Computed values

Task: estimate the r2SCAN result for Ca2VAsO7 in #8.
Answer: cell length a 7.160 Å, b 9.283 Å, unit-cell parameter c 4.926 Å, density 3.297 g cm⁻³, mean nearest-neighbour distance 1.802 Å and interaxial angle β in the conventional cell 102.0 degrees

Task: estimate the r2SCAN result for TiGaSi in #63 (at 3 GPa).
Answer: cell length a 3.624 Å, b 13.44 Å, unit-cell parameter c 3.597 Å, density 5.522 g cm⁻³, mean nearest-neighbour distance 2.532 Å and shortest Ga–neighbor distance in the first coordination shell 2.554 Å

Task: estimate the r2SCAN result for CaBi2TiO6 in #146.
Answer: cell length a 5.793 Å, unit-cell parameter c 14.54 Å, density 7.095 g cm⁻³, mean nearest-neighbour distance 2.073 Å and Bi–neighbour distance averaged over the 3 closest atoms 2.286 Å

Task: estimate the r2SCAN result for TlAsF6 in #148 (remark: doubtful: two programs disagree under PBEsol).
Answer: cell length a 7.471 Å
As measured, TlAsF6 (R-3) has a = 7.508, c = 7.674 Å (single crystal, 200 K, single-crystal X-ray diffraction).

Task: estimate the HSE06 result for SrPbS2 in R-3m.
Answer: cell length a 4.248 Å, unit-cell parameter c 20.87 Å, density 5.481 g cm⁻³ and mean nearest-neighbour distance 3.004 Å

Q: What does HSE06 give for Cs2ZnSnTe4 in #121?
A: The cell length a is 9.261 Å, the unit-cell parameter c is 7.386 Å, the density is 5.035 g cm⁻³ and the mean nearest-neighbour distance is 2.979 Å.

Task: estimate the HSE06 result for SrAg2Se2 in #164.
Answer: cell length a 4.461 Å, unit-cell parameter c 7.256 Å, density 6.124 g cm⁻³ and mean nearest-neighbour distance 2.831 Å

Q: What does r2SCAN give for LiBeSb in #186?
A: The cell length a is 4.167 Å, the unit-cell parameter c is 6.771 Å, the density is 4.491 g cm⁻³ and the mean nearest-neighbour distance is 2.555 Å.
Measurements on it find a = 4.154, c = 6.739 Å (diffraction).

Q: What does r2SCAN give for Ga4GeSb2Se in #121?
A: The cell length a is 5.948 Å, the unit-cell parameter c is 11.91 Å, the density is 5.312 g cm⁻³ and the mean nearest-neighbour distance is 2.517 Å.

Task: estimate the r2SCAN result for SrAuAg in #187.
Answer: cell length a 4.737 Å, unit-cell parameter c 4.013 Å, density 8.357 g cm⁻³ and mean nearest-neighbour distance 2.954 Å

Q: What does r2SCAN give for BaLaZn4 in #191?
A: The cell length a is 4.718 Å, the unit-cell parameter c is 7.910 Å, the density is 5.858 g cm⁻³ and the mean nearest-neighbour distance is 2.944 Å.

Task: estimate the r2SCAN result for La4Sc in #87.
Answer: cell length a 8.178 Å, unit-cell parameter c 5.115 Å, density 5.830 g cm⁻³ and mean nearest-neighbour distance 3.566 Å